Calculated properties

Task: estimate the GGA-PBE result for the (110) surface of vacancy-ordered double perovskite Cs2PbCl6 in Fm-3m (11.5 Å film).
Answer: average nearest-neighbor distance 2.814 Å, film thickness t from the outermost nuclear positions 11.16 Å and shortest nearest-neighbor distance 2.541 Å

Q: What does GGA-PBEsol give for the neutral B vacancy in lanthanum hexaboride (LaB6) in No. 221 (28-atom simulation cell)?
A: The mean radial displacement of the defect's first coordination shell (positive outward) is -0.022 Å and the maximum host-atom displacement is 0.035 Å.

Q: What does optB88-vdW give for InBiS3(010) in No. 11 (slab thickness = 5.8 Å)?
A: The E_vac − E_CBM is 4.36 eV.

Task: estimate the rev-vdW-DF2 result for a neutral Mo-on-S antisite defect (next to 3 Mo) in MoTaS4 in No. 187 (24-atom host supercell, chemical potentials taken from the elemental phases).
Answer: defect formation enthalpy ΔHf 3.95 eV

Q: What does GGA-PBEsol give for alpha-lithium gallate(11-20) (slab thickness = 8.7 Å)?
A: The VBM depth below vacuum is 5.99 eV.

Task: estimate the GGA-PBEsol result for AuPt3(001) in No. 15 (slab thickness = 4.6 Å).
Answer: work function Φ 5.78 eV

Task: estimate the SevenNet-l3i5 (machine-learned potential) result for Si on the Ga site in GaTh2H4 in No. 140 (1-in-6 replacement).
Answer: ΔE_sub -0.20 eV

Task: estimate the vdW-DF result for KCsNO8Br in No. 22.
Answer: mean atomic volume 17.7 Å³ per atom

Q: What does PET-OMat-S (machine-learned potential) give for trigonal tellurium (remark: doubtful: it relaxed to a cell whose proportions differ from the given one's by over 8%)?
A: The mean atomic volume is 35.2 Å³ per atom.
Measurements on Te (P3121) find a volume of 33.77 Å³/atom (diffraction).

Q: What does GGA-PBE give for the (11-20) surface of GeSi2 in P3m1 (7.9 Å film, hydrogen-capped)?
A: The VBM depth below vacuum is 4.68 eV.

Task: estimate the revPBE result for a (110) slab of titanium disulfide (TiS2) in No. 122 (slab thickness = 9.6 Å) (remark: doubtful: the cells may differ in a second way, such as a distortion that only some of them made, so their differences needn't come from the stated change).
Answer: VBM depth below vacuum 6.38 eV

Q: What does DFT-LDA give for Al3CuPt(11-20) in No. 156 (slab thickness = 6.4 Å)?
A: The mean density of states in a window of roughly ±0.2 eV centred on EF is 0.338 states/eV per atom.

Task: estimate the PET-OMat-S (machine-learned potential) result for Ni4MoTi(110) in No. 12 (slab thickness = 7.5 Å).
Answer: specific surface energy 2.57 J m-2

Task: estimate the DFT-LDA result for Zn5CdSe6 in No. 156.
Answer: Hill shear modulus 26.85 GPa, E_VRH 71.18 GPa, elastic tensor component C11 104.2 GPa, elastic tensor component C12 52.04 GPa, elastic tensor component C13 42.31 GPa and elastic tensor component C33 131.1 GPa

Q: What does GGA-PBEsol give for a two-dimensional crystal of Sc2BiSbSe2Te4?
A: The E_vac − E_CBM is 4.79 eV.

Task: estimate the DFT-LDA result for Ga6TeS2Se3 in No. 150 (remark: doubtful: it includes the strain energy of another functional's geometry).
Answer: mixing energy relative to Ga2TeSe and Ga2SSe in the P-6m2 structure -6.664 meV/atom

Q: What does MACE-MPA-0 (machine-learned potential) give for Sc2AsPO8 in I-4m2?
A: The transverse sound velocity vt of the polycrystalline aggregate is 4.070 km s⁻¹ and the θD from the mean sound velocity is 599.5 K.

Q: What does DFT-LDA give for ordered Mg0.5Cd0.5Se(11-20) in No. 156 (slab thickness = 8.6 Å)?
A: The theoretical bandgap energy is 1.90 eV.

Task: estimate the PET-OMAD-S (machine-learned potential) result for Ta5Sb4 in No. 87.
Answer: heat of formation -0.20 eV per atom

Task: estimate the rev-vdW-DF2 result for a two-dimensional crystal of PtTiSe3Te in No. 8 (1 layer thick) (remark: doubtful).
Answer: mean density of states in a window of roughly ±0.2 eV centred on EF 0.213 states/eV per atom

Q: What does PET-OMat-S (machine-learned potential) give for Al on the Pb site (site 1 of 2) in CdPb3Se4 in No. 166 (1-in-12 replacement)?
A: The ΔE_sub is 0.24 eV.

Q: What does PW91 give for AlGa2ScO6 in No. 146?
A: The harmonic average of the effective mass of holes over crystal directions is 2.181 m0 and the mixing energy relative to Sc3AlO6 and Ga3AlO6 in the R3 structure is 12.41 meV/atom.

Q: What does r²SCAN give for a two-dimensional crystal of TaZrHfSe6?
A: The work function Φ is 5.03 eV.

Q: What does PBE+D3(BJ) give for ordered GaSe0.5S0.5 in No. 187?
A: The a is 3.693 Å and the cell length c is 15.70 Å.

Task: estimate the PBE+D3(BJ) result for a two-dimensional crystal of NbSSe in No. 160 (3 ML).
Answer: mean density of states in a window of roughly ±0.2 eV centred on EF 0.888 states/eV per atom

Q: What does MACE-MPA-0 (machine-learned potential) give for NbTaCS in No. 44 (remark: without LO-TO splitting)?
A: The highest-frequency Γ mode without LO–TO splitting is 386 cm⁻¹.

Q: What does GGA-PBEsol give for CoPt2Ni in Cmmm?
A: The mean density of states in a window of roughly ±0.4 eV centred on EF is 1.307 states/eV per atom, the spin polarization near the Fermi level is -45.50 % and the max. atomic spin moment ms is 1.870 Bohr magnetons.

Q: What does PET-OMat-S (machine-learned potential) give for neutral H in an interstitial position in diniobium carbide (Nb2C) in No. 164 (biaxially strained by -1% in the (0001) plane, supercell of 27 atoms, niobium-rich)?
A: The defect formation enthalpy ΔHf is -0.49 eV.

Q: What does GGA-PBE give for manganese diboride (MnB2) in No. 191 (remark: not the ground state)?
A: The a is 2.987 Å, the cell length c is 2.942 Å, the mass density is 5.593 g/cm³, the average nearest-neighbor distance is 1.905 Å and the shortest nearest-neighbor distance is 1.724 Å.
Measurements on MnB2 (P6/mmm) find a = 3.005, c = 3.038 Å (diffraction) and a density of 5.3 g/cm³.

Q: What does GGA-PBEsol give for full-Heusler Pd2LiGe(110) (slab thickness = 4.2 Å)?
A: The mean density of states in a window of roughly ±0.2 eV centred on EF is 0.420 states/eV per atom.

Task: estimate the GGA-PBE result for TiWC2(11-20) in No. 187 (slab thickness = 5.4 Å) (remark: doubtful: the k-mesh, or the interpolation on it, may be too coarse).
Answer: mean density of states in a window of roughly ±0.2 eV centred on EF 0.462 states/eV per atom

Q: What does GGA-PBE give for GaScAlYN4 in No. 8?
A: The heat of formation is -1.07 eV per atom.